Calculated properties

WC run on lithium nitride (space group Pm-3m), uniaxial strain ε = -2% along [001] finished: mean atomic volume = 14 Å³/atom; vs lab value: unstrained Li3N (P6/mmm): volume = 11.36 Å³/atom (diffraction)